According to DFT (PBE), InGaAl₄N₆ in Cm, No. 8 (-3% (010) biaxial strain) has a mean atomic volume of 11.2 Å3/atom.

In experiments on unstrained Te (P3121), the volume is 34.00 Å³/atom (diffraction). At the PBE+D3+SOC level, trigonal tellurium (+2% (0001) biaxial strain) shows a mean atomic volume of 34.7 Å3/atom.

At the DFT (PBE) level, SmFeSn in Pnma, No. 62 shows a mean atomic volume of 22.2 Å3/atom.

As measured, Ti (P63/mmc) has a volume of 17.64 Å³/atom (diffraction). At the DFT (PBE) level, ω-titanium shows a mean atomic volume of 17.2 Å3/atom.